[PBEsol] monoclinic ZrO2(001), 5.3 Å thick (remark: doubtful: a label or description may not fit the structure that was computed): electron affinity (EA) = 3.22 eV [experiment: ZrO2 (phase not stated): electron affinity = 2.07 eV]
[PBE] HfTiGeSi3 (space group C2), (100) surface, 4.3 Å film: specific surface energy = 1.40 J m⁻²
[Stillinger-Weber (force field)] orthorhombic Cd2Zn3Se4Te (space group #44): shear modulus (VRH average) = 28.17 GPa, Young's modulus E in the Hill approximation = 73.27 GPa, Poisson's ratio νH in the Hill approximation = 0.300, polycrystalline longitudinal sound velocity = 4.208 km/s, aggregate shear-wave velocity VS = 2.248 km/s, Debye temperature from elastic constants = 253.2 K
[PET-OMAD-S (machine-learned potential)] cubic ordered IrAl0.25Ga0.75 (space group #229): V/N = 13.7 Å³ per atom
[PBEsol] TiTaN2 (space group P-3m1), (10-10) surface, 10.2 Å film: calculated Eg = 0.00 eV
[PBE+D3(BJ)] tetragonal Sr2CuO4 (space group #139) (remark: doubtful): DOS within ~0.2 eV of EF = 0.424 states/eV per atom
[PBE] orthorhombic Ga3P2Sb(010) (space group #44), 18.2 Å thick: ⟨dNN⟩ = 2.427 Å, slab thickness d between the centres of the outermost atoms = 16.66 Å, shortest nearest-neighbor distance = 2.381 Å
[r²SCAN] AlTaO4 (space group C2/m), (100) surface, 17.4 Å film: specific surface energy = 1.69 J m⁻²
[HSE06@PBE] cubic Cs2ZrI6(111) (space group #225), 20.0 Å thick: electron affinity (EA) = 3.09 eV
[LDA] Heusler VMn2Al(110), 4.1 Å thick (remark: doubtful): DOS within ~0.2 eV of EF = 0.920 states/eV per atom, near-EF spin polarization = -44.37 %, maximum site-projected spin moment = 2.265 μ_B
[r²SCAN] rhombohedral MgZnSSe (space group #160): lattice parameter a = 3.990 Å, unit-cell parameter c = 19.73 Å, D_calc = 3.675 g cm⁻³, ⟨dNN⟩ = 2.428 Å, shortest nearest-neighbor distance = 2.409 Å
[PBEsol] MoW3S8, sheet (remark: doubtful: the cell and its end members may not have kept one structure): mixing energy relative to isostructural MoS2 and WS2 sheets = -1.576 meV per atom
[PBE] D022 TaAl3 (space group I4/mmm), (100) surface, 7.7 Å film: ⟨dNN⟩ = 2.715 Å, slab thickness d between the centres of the outermost atoms = 5.892 Å, shortest nearest-neighbor distance = 2.680 Å
[PBE] FeB-type TiSi(001) (space group #62), 12.3 Å thick: work function φ = 4.08 eV
[HSE06] rhombohedral SnZnSe2 (space group #160), nanosheet, number of layers: 4 (remark: doubtful: the step to a band edge, which was taken from another method's bands, may not hold here): calculated Eg = 0.00 eV
[PBEsol] monoclinic Sn2PbGeSi8 (space group #8): D_calc = 4.324 g cm⁻³, ⟨dNN⟩ = 2.427 Å, lattice parameter a = 15.06 Å, b lattice parameter = 4.043 Å, unit-cell parameter c = 9.727 Å, angle between the a and c axes of the conventional cell = 105.9 degrees
[LDA] R8 Si (space group R-3), (11-20) surface, 16.4 Å film, hydrogen-capped: electron affinity (EA) = 4.20 eV
[PBE] monoclinic Y2Al3SnSi (space group #8), As substitutional on Sn (AsSn), 1 in every 4 substituted (remark: doubtful: it includes the strain energy of another functional's geometry): substitution energy E_sub = -1.11 eV
[PBEsol] monoclinic SrHf5 (space group #10): formation energy = 0.36 eV/atom
[r²SCAN] wurtzite InP (space group P63mc), (11-20) surface, 6.3 Å film: ⟨dNN⟩ = 2.527 Å, slab thickness d between the centres of the outermost atoms = 4.563 Å, shortest nearest-neighbor distance = 2.498 Å
[PBEsol] rhombohedral Hf4N3 (space group #160), B substitutional on N (BN) (site 1 of 3), 16.7% B substitution (remark: doubtful: the average over energy may be far from the value at the Fermi level itself, and can even change the other way): DOS within ~0.4 eV of EF = 0.517 states/eV per atom
[vdW-DF-C09] rock-salt KH(110), 11.9 Å thick: specific surface energy = 0.44 J m⁻²
[HSEsol] hexagonal MoSeTe (space group #186), nanosheet, thickness 1 layer (remark: doubtful): electron affinity (EA) = 4.11 eV
[PBE+D3(BJ)] trigonal ZrSeTe (space group #156): formation energy = -1.11 eV/atom
[PBE] hexagonal Ni2SbTe2(11-20) (space group #194), 5.8 Å thick: DOS within ~0.4 eV of EF = 0.826 states/eV per atom
[PBE] hexagonal ZrTe (space group #187): mean Fermi speed = 2.729 10⁵ m/s
[PBEsol] tetragonal LiCuIn2Se4 (space group #82), Ti substitutional on In (TiIn) (site 1 of 2), 12.5% Ti substitution: calculated max. energy gap near EF = 0.697 eV, calculated electronic gap between occupied and empty levels = 0.000 eV [experiment: undoped LiCuIn2Se4 (alloy, I-42d): band gap = 1.5 eV]
[vdW-DF-C09] monoclinic SnGeS2Se2 (space group #6), nanosheet, number of layers: 3 (remark: doubtful): electron affinity (EA) = 5.57 eV
[PBE+D3(BJ)] CsAuBr3 perovskite (space group #139) (remark: doubtful: it includes the strain energy of another functional's geometry): formation energy = -1.07 eV/atom
[PBEsol] Bi2Se3, nanosheet: calculated Eg = 0.82 eV
[LDA] L10 CoNi: DOS within ~0.4 eV of EF = 1.144 states/eV per atom, near-EF spin polarization = -68.16 %, maximum site-projected spin moment = 1.645 μ_B [experiment: CoNi (Fm-3m): ordered moment = 1.8 μB (for Co, neutron diffraction)]
[PET-OMat-S (machine-learned potential)] TaMoN2 (space group P-6): shear modulus (VRH average) = 126.8 GPa, Young's modulus E in the Hill approximation = 334.3 GPa, elastic stiffness coefficient c11 = 448.2 GPa, elastic stiffness coefficient c12 = 261.5 GPa, elastic stiffness coefficient c13 = 189.9 GPa, elastic stiffness coefficient c33 = 583.0 GPa